Computed values

formula, symmetry, case, functional, remark, result, measured
ScHf3Pt2, Pmc21, "(110) surface, 7.9 Å film", r2SCAN+SOC, -, density of states N(E) averaged over approximately E_F ± 0.2 eV 0.797 states/eV per atom, -
NbTeI3, "P2/c, No. 13", "two-dimensional structure, 1 layer", HSE06+D3(BJ), -, EA 4.26 eV, -
IrPtCo6Ni2, "Pm, No. 6", -, r2SCAN, -, density of states N(E) averaged over approximately E_F ± 0.4 eV 0.951 states/eV per atom; DOS spin polarization near E_F -64.94 %; Voigt–Reuss–Hill shear modulus 109.5 GPa; VRH-averaged elastic modulus E 283.5 GPa; maximum local spin moment 2.046 μB; mixing energy relative to IrCo3Ni and PtCo3Ni in the R3m structure 5.185 meV per atom, -
BaAg3Sb2, "C2/m, No. 12", -, PBEsol, -, lowest zone-centre optic mode frequency (negative when imaginary) 23.42 1/cm, -
Pd3Cu5, Cmmm, "neutral O interstitial, 32-atom cell", r2SCAN, -, density of states N(E) averaged over approximately E_F ± 0.4 eV 0.460 states/eV per atom, -
Ti5Pd, "P2/m, No. 10", -, r2SCAN, -, theoretical band-gap energy 0.00 eV, -
Cu2Sb-type MnAlGe, -, "substitutional Li on the Al site (Li_Al), 1 in 8", rVV10, -, density of states N(E) averaged over approximately E_F ± 0.4 eV 0.377 states/eV per atom; DOS spin polarization near E_F -6.12 %; total spin magnetic moment of the cell 15.39 μB; maximum local spin moment 1.995 μB, -
Sn3Ge7Si2, "Cm, No. 8", "neutral vacant Ge site (Va_Ge) (site 2 of 7), 36-atom cell, from the pure elements", MS0, doubtful: it includes the strain energy of another functional's geometry, formation energy 1.83 eV, -
ordered InP0.4Sb0.6, "Immm, No. 71", "(010) surface, 11.5 Å film", r2SCAN, -, theoretical band-gap energy 0.00 eV, -
Y6Al2C, -, "(111) film, about 11 Å thick (on the ordered crystal's own axes)", LDA, -, density of states N(E) averaged over approximately E_F ± 0.2 eV 0.741 states/eV per atom, -
InSiTe3, "P-31m, No. 162", "substitutional Rh on the In site (Rh_In), 1 in 6", optB88-vdW, doubtful: it includes the strain energy of another functional's geometry, ΔE_sub 0.17 eV, -
chalcopyrite CdGeAs2, I-42d, -, B1WC, "doubtful: the run may have ended in a false, metastable or unconverged electronic or spin state", theoretical occupied-unoccupied gap 0.199 eV, -
C15 TaCo2, "Fd-3m, No. 227", "substitutional Ru on the Co site (Ru_Co), 1 in 16", r2SCAN, -, ΔE_sub -0.09 eV, -
BiTeO4, "Cc, No. 9", "neutral Te on the Bi site (Te_Bi) (8-fold site), 24-atom cell, from the pure elements", PBEsol, -, formation energy 2.38 eV, -
Ge2BiInTe5, P3m1, "Zn substituting for In, 1 in 4", r2SCAN+rVV10, -, density of states N(E) averaged over approximately E_F ± 0.4 eV 0.189 states/eV per atom, -
PtPdSeS3, "Cm, No. 8", -, r2SCAN+D3(BJ), -, density ρ 6.524 g/cm^3; mean nearest-neighbor separation 2.398 Å; cell length a 11.26 Å; b lattice parameter 3.560 Å; c-axis length 6.156 Å; interaxial angle β in the conventional cell 100.5 deg, -
SnW2MoS8, "Pmm2, No. 25", "substitutional I on the S site (I_S) (next to 1 Mo and 2 W), 1 in 16", rev-vdW-DF2, -, density of states N(E) averaged over approximately E_F ± 0.4 eV 0.280 states/eV per atom, -
La6AsP2Se3, C2/m, "neutral P-on-Se antisite (site 1 of 2), 36-atom cell", PBEsol, -, density of states N(E) averaged over approximately E_F ± 0.4 eV 0.367 states/eV per atom, -
Sc2Co3Al, "R-3m, No. 166", "neutral vacant Al site (Va_Al), 24-atom cell, from the pure elements", PET-OMat-S (machine-learned potential), -, formation energy 2.70 eV, -
Ti2Mn2Ir2GaSi, "P-4m2, No. 115", -, PBEsol, -, cell length a 4.174 Å; c-axis length 5.918 Å, -
Ba2MgAs2, "Cmc2_1, No. 36", "(100) surface, 4.5 Å film", PBEsol, -, γ_surf 0.62 J/m2, -
SrAgBiSe3, P21/m, "(010) surface, 4.2 Å film", PET-MAD-S 1.6 (machine-learned potential), -, γ_surf 0.41 J/m2, -
tetragonal spinel ZnV2O4, -, "substitutional Se on the Zn site (Se_Zn), 1 in 4", HSE06, not the ground state, density of states N(E) averaged over approximately E_F ± 0.4 eV 0.082 states/eV per atom; DOS spin polarization near E_F 99.99 %; total spin magnetic moment of the cell 14 μB; maximum local spin moment 1.679 μB, -
Pd2SnTe3Se3, "Cm, No. 8", -, MS-B86bl, -, density of states N(E) averaged over approximately E_F ± 0.4 eV 0.448 states/eV per atom, -
tetragonal spinel GeCu2O4, -, -, LDA+U, "doubtful: the run may have ended in a false, metastable or unconverged electronic or spin state", maximum local spin moment 0.000 μB, "ordered moment 0.89 μB (for Cu, 2 K, neutron powder diffraction)"
Cd3AlGa2Bi3Te3, "Cm, No. 8", -, AM05, doubtful: it includes the strain energy of another functional's geometry, mixing energy relative to CdAlBiTe and CdGaBiTe in the R3m structure 1.113 meV per atom, -
TiHf2NbO8, "Cmmm, No. 65", "neutral vacant O site (Va_O) (next to 2 Hf and 1 Ti), 24-atom cell", r2SCAN, -, total spin magnetic moment of the cell 2 μB; maximum local spin moment 0.676 μB, -
CoPtNi2, "I4/mmm, No. 139", "(100) surface, 9.0 Å film", r2SCAN, -, vacuum work function 4.89 eV, -
CoPtCu2, "I-4m2, No. 119", "(100) surface, 5.5 Å film", PBEsol, -, density of states N(E) averaged over approximately E_F ± 0.2 eV 1.155 states/eV per atom; DOS spin polarization near E_F -67.75 %; maximum local spin moment 1.902 μB, -
CsVN2, Fd-3m, -, PBEsol, -, Voigt–Reuss–Hill shear modulus 44.88 GPa; VRH-averaged elastic modulus E 118.9 GPa; Voigt-Reuss-Hill Poisson ratio ν_VRH 0.325; isotropic aggregate V_P 5.904 km/s; isotropic aggregate V_S 3.008 km/s; θ_D from the mean sound velocity 384.8 K, -
Ba2Zn2O2SeTe, "P3m1, No. 156", "(11-20) surface, 10.5 Å film", r2SCAN+D3(BJ)-ATM, -, EA 1.85 eV, -
Ru5Pt, "P-6m2, No. 187", "(11-20) surface, 5.4 Å film", HSE06, -, vacuum work function 4.64 eV, -